First-principles data

| Formula | Space group | System | Method | Result | experimental value |
|---|---|---|---|---|---|
| 1T-TiS2 | - | +2% [11-20] uniaxial strain | rVV10 | V/N 19.7 A^3/atom | unstrained TiS2 (P-3m1): volume 18.96 Å³/atom (diffraction) |
| monoclinic Ba2LaNbO6 | C2/m, No. 12 | -1% [100] uniaxial strain | HSE06 | calculated minimum direct band gap 4.740 eV; ΔE vs. the undeformed cell 0.825 meV per atom; uniaxial stress (tension positive) -1.651 GPa | - |
| hexagonal LaPdSn | P-62m, No. 189 | - | r2SCAN | lowest zone-center optical phonon frequency (negative if imaginary) 76.47 cm^-1 | - |
| tetragonal Pb4HgTeSe4 | I4/m, No. 87 | - | PET-OMAD-S (machine-learned potential) | V/N 28.2 A^3/atom | - |